Computed values

Calculations on 2H-NbSe2 in P63/mmc with r2SCAN+rVV10 yield an energy cost of exfoliation per unit area (ΔE_exf) of 22.58 meV/Å² and an E_exf (no vdW term) of 4.6 meV/Å².

With DFT-r2SCAN, we obtain for Co2Ni7 in P-31m a volume per atom of 10.5 Å^3/atom.

Calculations on monoclinic ZrTe4 in P2_1/m, No. 11 with DFT-r2SCAN yield an elastic shear modulus of 12 GPa and an E of 29 GPa.

Calculations on monoclinic Ca2Pd2Al in C2/c, No. 15 with DFT-r2SCAN yield an elastic shear modulus of 30 GPa and an E of 79 GPa.

With G0W0 with spin-orbit coupling, we obtain for trigonal WSeS in P-3m1, No. 164 a calculated band-gap energy of 1.33 eV. Experiment gives WSeS (P3m1) an optical gap of 1.84 eV (film, 1 layer, photoluminescence band centre).

Calculations on tetragonal LiSrMgGaS4 in I-4, No. 82 with DFT-r2SCAN yield a ΔHf of -1.59 eV per atom.

With DFT-r2SCAN, we obtain for hexagonal NdZnGe in P6_3/mmc, No. 194 a ΔHf of -0.80 eV per atom.

With HSE06 with spin-orbit coupling, we obtain for orthorhombic Cs2Se2 in Pbam, No. 55 a calculated band-gap energy of 2.23 eV.